Simulation summary

Ni3Cr (R-3m), -3.6% biaxial strain in the (0001) plane by PET-OMat-S (machine-learned potential) => energy relative to the unstrained cell 46.02 meV/atom, mean in-plane stress, positive in tension -20.25 GPa
AlGa4InN6 (P3m1), -2% uniaxial strain along [0001] by GGA-PBEsol => mean transverse strain 0.464 %
ZrSrO3 (Pnma), +1.5% uniaxial strain along [010] by GGA-PBEsol => calculated smallest direct gap 3.754 eV
TiZrSr2O6 (Amm2) by PBE0 => calculated smallest direct gap 5.593 eV
CuPt-ordered Ga0.5Al0.5As (R3m), at 1 GPa by LDA (remark: without LO-TO splitting) => highest zone-center phonon frequency 372 cm-1
HgCd3STe3 (Pm), +1% biaxial strain in the (100) plane by RPBE => volume 34.8 Å³/atom
TiWHf2O8 (Pm), -2.4% biaxial strain in the (001) plane, other dimensions held by PW91 => density of states within about 0.4 eV of the Fermi level 0.345 states/eV per atom, largest spin moment on one atom 0.001 μB
HYO2 (Pmn2_1) by HSE06@PBE => calculated smallest direct gap 6.650 eV
ordered Ge0.25Si0.75O2 (P2/m) by GGA-PBEsol => volume 8.2 Å³/atom
CoCs3Br5 (I4/mcm), -2% biaxial strain in the (001) plane by SevenNet-0 (machine-learned potential) => energy relative to the unstrained cell 1.265 meV/atom, mean in-plane stress, positive in tension -0.245 GPa
Al12NbTaTi2 (Pmmm), +1% uniaxial strain along [100] by r²SCAN => lattice constant a 3.862 Å, lattice constant b 7.619 Å, lattice constant c 8.555 Å, density 4.574 g/cm³, mean distance to the nearest neighbour 2.711 Å, shortest distance from Al to its first shell of neighbours 2.709 Å
AlScYN3 (I4mm) by optB86b-vdW (remark: doubtful: it includes the strain energy of another functional's geometry) => formation energy -1.62 eV/atom
CoVSi (F-43m) by TPSS => calculated band gap 0.66 eV
Cu3TaAs2I2 (Imm2) by GGA-PBE (remark: doubtful: it includes the strain energy of another functional's geometry) => formation energy 0.11 eV/atom
Ni3PtGeSi3 (Pm), -1% biaxial strain in the (001) plane by GGA-PBEsol => calculated band gap 0.00 eV
Sb4SeTe5 (C2/m) by PBE+D3(BJ) => lowest optical phonon at the zone centre (negative if imaginary) 38.11 cm⁻¹
chalcopyrite AgInS2 (I-42d) by GGA-PBEsol => volume 23.8 Å³/atom; vs experimental value: volume = 24.16 Å³/atom (diffraction)
ordered Ta0.5Nb0.5N (P3m1) by GGA-PBE (remark: doubtful: it includes the strain energy of another functional's geometry) => formation energy -0.75 eV/atom
Zn2Pb6S3Se5 (Pm), on the lattice of Pb6Cd2S3Se5 by r²SCAN => hole mass (harmonic mean over directions) 0.320 m_e
ordered In0.5Ga0.5P (Pmc2_1) by PET-OMat-S+D3(BJ) (machine-learned potential) => formation energy -0.28 eV/atom
Ag2ClF (P4/mmm) by GGA-PBE => volume 18.9 Å³/atom
NbTaPdS6, two-dimensional (2D) nanosheet, +1% biaxial strain in its plane by optB86b-vdW => work function 5.68 eV
rhombohedral FeBiO3 (R3c), +3% biaxial strain in the (0001) plane by MACE-MPA-0 (machine-learned potential) => energy relative to the unstrained cell 20.11 meV/atom, mean in-plane stress, positive in tension 7.899 GPa
Ti3VO8 (Immm), +1% uniaxial strain along [010] by revTPSS (remark: doubtful) => density of states within about 0.4 eV of the Fermi level 0.260 states/eV per atom, spin polarisation near the Fermi level 94.77 %